When the (100) face of VBiO<sub>3</sub> in Pnma (11.2 Å film) is calculated with r²SCAN+rVV10, the maximum local spin moment is 1.643 Bohr magnetons.
When CrAsSe in Pca2<sub>1</sub> is calculated with DFT-LDA, the maximum local spin moment is 3.236 Bohr magnetons.
We ran HSE on NaMn<sub>3</sub>O<sub>6</sub> in C2/m and found that its maximum local spin moment is 2.803 Bohr magnetons.
When the (001) face of FeNb<sub>2</sub>O<sub>6</sub> in C2/m (6.0 Å film) is calculated with HISS, the maximum local spin moment is 3.542 Bohr magnetons.
We ran r²SCAN on the (001) face of EuMoO<sub>4</sub> in I4<sub>1</sub>/a (11.5 Å film) and found that its maximum local spin moment is 6.695 Bohr magnetons.
We ran r²SCAN+rVV10 on the (11-20) face of CsFeGaF<sub>6</sub> in P312 (5.4 Å film) (remark: doubtful: the result may have an error that comes from the set-up or the analysis) and found that its maximum local spin moment is 3.398 Bohr magnetons.
When O substituting for Cl in Rb2AgCuBr4Cl2 in I4/mmm (1 in 8) is calculated with HSE, the maximum local spin moment is 0.247 Bohr magnetons.
When the (001) face of perovskite SmRhO<sub>3</sub> (5.3 Å film) is calculated with HSE, the maximum local spin moment is 4.907 Bohr magnetons.
We ran PBEsol+SOC on the (11-20) face of β-USi<sub>2</sub> in P6/mmm (8.0 Å film) (remark: doubtful: differences from other cells or methods may come from unequal k-meshes, smearings or other settings) and found that its maximum local spin moment is 1.424 Bohr magnetons and its largest magnitude of the atomic orbital moment μ<sub>L</sub> is 2.150 Bohr magnetons.
When a P<sub>Te</sub> center in Ba<sub>6</sub>S<sub>5</sub>Te in C2/m (1 in 4) is calculated with HSE (remark: doubtful), the maximum local spin moment is 0.717 Bohr magnetons.
When a sheet of VSnPt2Se8 in C2/m (1 layer) is calculated with HSE, the maximum local spin moment is 1.198 Bohr magnetons.
When Ag2MnGeS4 in I-4 is calculated with GGA-PBEsol, the maximum local spin moment is 3.985 Bohr magnetons.
When the (010) surface of Rb2TiF5 in Immm (12.6 Å film) is calculated with HSEsol, the maximum local spin moment is 0.781 Bohr magnetons.
We ran HISS on the (11-20) face of SrCuO<sub>6</sub>I in P312 (10.3 Å film) and found that its maximum local spin moment is 0.856 Bohr magnetons.
We ran HSE on a (100)-oriented tetragonal Sr2CoWO6 surface (11.0 Å film) (remark: not the ground state) and found that its maximum local spin moment is 2.625 Bohr magnetons.
We ran r²SCAN on Dy2O2S in P-3m1 and found that its maximum local spin moment is 4.835 Bohr magnetons. As measured, Dy2O2S (P-3m1) has an ordered moment of 4.41 μB (for Dy, 1.5 K).
We ran GGA-PBEsol on a Se<sub>F</sub> center in Cs<sub>3</sub>SO<sub>4</sub>F in P-43m (1 in 4) (remark: doubtful: differences from other cells or methods may come from unequal k-meshes, smearings or other settings) and found that its maximum local spin moment is 0.738 Bohr magnetons.
When a Te<sub>I</sub> center (site 2 of 4) in MoI<sub>3</sub> in Pmmn (1 in 24) is calculated with DFT-LDA (remark: doubtful: the cell may not be fully relaxed), the maximum local spin moment is 2.326 Bohr magnetons.
When the (101) face of Zr<sub>3</sub>Fe<sub>2</sub>Au in P4/mmm (5.9 Å film) is calculated with HSE (remark: doubtful), the maximum local spin moment is 2.561 Bohr magnetons.
We ran DFT-LDA on MnGa<sub>2</sub>O<sub>4</sub> in C2/m (remark: not the ground state) and found that its maximum local spin moment is 4.761 Bohr magnetons. Experimentally, MnGa2O4 (spinel, Fd-3m) has an ordered moment of 3.6 μB (for Mn, Mn2+ on tetrahedral A sites, neutron diffraction).
We ran HSE on Sr2FeAlO6 in P4/mmm and found that its maximum local spin moment is 3.208 Bohr magnetons.
We ran GGA-PBEsol on the (10-10) face of NiAgCu<sub>4</sub> in P-3m1 (9.0 Å film) (remark: doubtful: two programs disagree under PBEsol) and found that its maximum local spin moment is 0.000 Bohr magnetons.
When K2TlFeO4 in I-4 is calculated with PBEsol+SOC (remark: not the ground state), the maximum local spin moment is 3.753 Bohr magnetons and the largest magnitude of the atomic orbital moment μ<sub>L</sub> is 0.011 Bohr magnetons.
We ran GGA-PBEsol on a Ru<sub>Sr</sub> center (4-fold site) in SrHfO<sub>3</sub> in Cmcm (1 in 8) (remark: doubtful) and found that its maximum local spin moment is 2.608 Bohr magnetons.
When the (100) face of CuMoO<sub>4</sub>-III (13.9 Å film) is calculated with r²SCAN (remark: not the ground state), the maximum local spin moment is 0.673 Bohr magnetons.
We ran GGA-PBEsol on Cu<sub>2</sub>CoSnS<sub>4</sub> in I-42m and found that its maximum local spin moment is 1.856 Bohr magnetons.
We ran GGA-PBEsol on CoAs<sub>2</sub>O<sub>6</sub> in P-31m (remark: not the ground state) and found that its maximum local spin moment is 2.591 Bohr magnetons. When CoAs2O6 (P-31m) is measured, the ordered moment is 2.66 μB (for Co, low-temperature neutron powder diffraction).
When K<sub>2</sub>VBr<sub>6</sub> in Fm-3m is calculated with r²SCAN+SOC, the maximum local spin moment is 1.226 Bohr magnetons and the largest magnitude of the atomic orbital moment μ<sub>L</sub> is 0.102 Bohr magnetons.
When β-NiC<sub>2</sub>O<sub>4</sub> is calculated with r²SCAN+rVV10 (remark: not the ground state), the maximum local spin moment is 1.710 Bohr magnetons.
When the (100) face of PuOBr in P4/nmm (8.1 Å film) is calculated with GGA-PBEsol, the maximum local spin moment is 4.269 Bohr magnetons.
We ran r²SCAN+rVV10 on a V<sub>Br</sub><sup>×</sup> center in a sheet of YHBrI (36-atom cell) (remark: doubtful: differences from other cells or methods may come from unequal k-meshes, smearings or other settings) and found that its maximum local spin moment is 0.059 Bohr magnetons.
We ran r²SCAN on Cs<sub>2</sub>SrMnBr<sub>6</sub> in P-3m1 and found that its maximum local spin moment is 4.620 Bohr magnetons.